DFT results

Task: estimate the r2SCAN+D3 result for cubic Y2O3.
Answer: volume 15 A^3/atom
In the lab, Y2O3 (Ia-3) shows a volume of 14.91 Å³/atom (diffraction).

Q: What does revPBE give for paratellurite (TeO2)?
A: The volume is 17 A^3/atom.
When TeO2 (P41212) is measured, the volume is 14.66 Å³/atom (diffraction).

Task: estimate the r2SCAN result for CsCl-type ErAu.
Answer: volume 22 A^3/atom
In the lab, it shows a volume of 21.94 Å³/atom (diffraction).

Q: What does BLYP give for Eu3S4 [I-43d, no. 220]?
A: The volume is 24 A^3/atom.
Experiment gives it a volume of 22.14 Å³/atom (diffraction).

Q: What does PBEsol give for NaH3Se2O6 [P21/c, no. 14]?
A: The volume is 12 A^3/atom.

Q: What does vdW-DF3-opt2 give for B2 MgAg [Pm-3m]?
A: The volume is 18 A^3/atom.
Experiment gives it a volume of 18.00 Å³/atom (diffraction).

Q: What does rev-vdW-DF2 give for cryolite-type K3YF6 [P21/c, no. 14]?
A: The volume is 19 A^3/atom.

Task: estimate the revPBE+D3 result for ilmenite FeTiO3 [R-3].
Answer: volume 10 A^3/atom
As measured, it has a volume of 10.53 Å³/atom (diffraction).

Q: What does rVV10 give for hexagonal InGaO3 [P63/mmc]?
A: The volume is 12 A^3/atom.
As measured, it has a volume of 11.42 Å³/atom (diffraction).

Q: What does revTPSS give for beta-Ti3Au [Pm-3n]?
A: The volume is 16 A^3/atom.
In the lab, Ti3Au (Pm-3n) shows a volume of 16.54 Å³/atom (diffraction).

Task: estimate the PBEsol result for hexagonal close-packed Tc.
Answer: volume 14 A^3/atom
Measurements on Tc (P63/mmc) find a volume of 14.30 Å³/atom (diffraction).

Q: What does HSE06+D3 give for Na2MoO4 [Fd-3m, no. 227]?
A: The volume is 13 A^3/atom.
Experiment gives Na2MoO4 (Fd-3m) a volume of 13.50 Å³/atom (298 K, diffraction).

Q: What does vdW-DF2 give for ZrAu2 [I4/mmm, no. 139]?
A: The volume is 21 A^3/atom.

Task: estimate the PBE+D3 result for NiPS3 [C2/m, no. 12] (remark: D3 may have made this false).
Answer: volume 18 A^3/atom

Task: estimate the revPBE+D3 result for Re2Al [I4/mmm, no. 139].
Answer: volume 14 A^3/atom

Q: What does BLYP give for KYbSiS4 [P21, no. 4]?
A: The volume is 28 A^3/atom.
Experiment gives it a volume of 24.10 Å³/atom (298 K, diffraction).